Calculated properties

[HSE06] ScOCl (space group Pmmn): calculated smallest direct gap = 5.99 eV
[r2SCAN+rVV10] Fe2Sr4Te4I5 (space group I4/m): calculated smallest direct gap = 0.71 eV
[r2SCAN+rVV10] CaLiNaCl4 (space group Cc): magnetic moment = 0.00 Bohr magnetons per atom
[a study of an altermagnet's splitting in HSE06 (with r2SCAN's k-mesh correction)] NiRbO2 (space group I-42d) (remark: from a coarse k-mesh): HSE06 mean altermagnetic band splitting = 0.024 eV
[r2SCAN] RhCo2Hf3As3 (space group P3m1): V/N = 16.8 A^3/atom
[r2SCAN] In2Sr3Si3O12 (space group Ia-3d): V/N = 12.6 A^3/atom
[r2SCAN+rVV10] CoNi2Se3 (space group P6_3/mcm): magnetic moment = 0.11 Bohr magnetons per atom
[HSE06] Li2CO3 (space group P4_2mc): V/N = 11.5 A^3/atom [observed: Li2CO3 (C2/c): volume = 9.74 Å³/atom (diffraction)]
[PBE] Be9Ni8Tm2 (space group R-3m): B_0 = 139 GPa
[r2SCAN] Al3Ru2Zr2Sc3 (space group I4/mmm): magnetic moment = 0.00 Bohr magnetons per atom
[r2SCAN] Y12Cu5Ga2 (space group Imm2): mass per unit volume = 5.27 g cm⁻³, decomposition energy (negative if stable) = 43 meV atom⁻¹, cohesive energy per atom = 4.18 eV per atom, total density of states (TDOS) at E_F = 0.50 per eV per atom
[PBE] CrCs2Cl4 (space group Cmce): mass per unit volume = 3.26 g cm⁻³, decomposition energy (negative if stable) = 26 meV atom⁻¹, cohesive energy per atom = 3.24 eV per atom
[r2SCAN] MnFeC2O6 (space group P2/c): mass per unit volume = 3.85 g cm⁻³, decomposition energy (negative if stable) = 13 meV atom⁻¹, cohesive energy per atom = 5.60 eV per atom
[r2SCAN] WMgSrBaO6 (space group F-43m): mass per unit volume = 6.82 g cm⁻³, decomposition energy (negative if stable) = 11 meV atom⁻¹, cohesive energy per atom = 6.06 eV per atom
[PBE] Be2SiC2 (space group P4_2/nmc): magnetic moment = 0.00 Bohr magnetons per atom
[an optimally tuned hybrid (PBE-based)] ThBa2P2S (space group P-3m1): SR exact-exchange weight from optimal tuning = 19.2 %, ⟨r²⟩ − ⟨r⟩² of the Wannier function used for tuning = 3.88 Å²
[vdW-DF-cx] Ca(OH)Cl (space group P63mc): mass per unit volume = 2.46 g cm⁻³, decomposition energy (negative if stable) = -59 meV atom⁻¹
[r2SCAN] Al2MgGe2 (space group P-3m1): mass per unit volume = 3.78 g cm⁻³, decomposition energy (negative if stable) = -25 meV atom⁻¹, cohesive energy per atom = 3.46 eV per atom, total density of states (TDOS) at E_F = 0.09 per eV per atom
[r2SCAN] AlNaH4 (space group Cmcm): calculated energy gap = 2.95 eV
[r2SCAN] CsRb2YF6 (space group R3): mass per unit volume = 3.86 g cm⁻³, decomposition energy (negative if stable) = 11 meV atom⁻¹, cohesive energy per atom = 4.71 eV per atom
[r2SCAN] Re2WV2 (space group I4mm), no spin: mass per unit volume = 15.34 g cm⁻³, cohesive energy per atom = 6.80 eV per atom, total density of states (TDOS) at E_F = 0.51 per eV per atom
[r2SCAN+rVV10] BiCsTe2 (space group R-3m): formation enthalpy = -0.74 eV per atom
[r2SCAN] Li2MnN2 (space group I41/amd): mass per unit volume = 4.11 g cm⁻³, decomposition energy (negative if stable) = 275 meV atom⁻¹, cohesive energy per atom = 3.55 eV per atom, total density of states (TDOS) at E_F = 0.03 per eV per atom
[PBEsol] NiAs-type NiTe (space group P63/mmc): magnetic moment = 0.00 Bohr magnetons per atom
[PBE] SbTeI (space group C2/m): calculated energy gap = 0.90 eV [observed: SbTeI (phase not stated): optical gap = 1.28 eV (in the basal plane, light polarised E perpendicular to c)]
[r2SCAN+rVV10] NiSe2I2Br4 (space group P-1): first-step mass loss due to I release = 32.1 %
[r2SCAN] Be2Nb3TaB2 (space group Pmm2): mass per unit volume = 8.47 g cm⁻³, cohesive energy per atom = 6.41 eV per atom, total density of states (TDOS) at E_F = 0.42 per eV per atom
[r2SCAN+U] TiCrSiO5 (space group C2): formation enthalpy = -2.89 eV per atom
[r2SCAN] WMnCuO6 (space group P2_1): magnetic moment = 0.00 Bohr magnetons per atom
[G₀W₀@r2SCAN] SnIrTiLi (space group F-43m), start: r²SCAN: minimum direct gap from r²SCAN-based G₀W₀ = 1.80 eV, minimum direct gap minus fundamental gap from G0W0 on top of r2SCAN = 0.41 eV
[r2SCAN] MnLaAsSe (space group Pmmn): mass per unit volume = 5.71 g cm⁻³, cohesive energy per atom = 4.63 eV per atom
[r2SCAN+U+rVV10] CrNiBr4 (space group Pc): V/N = 24.9 A^3/atom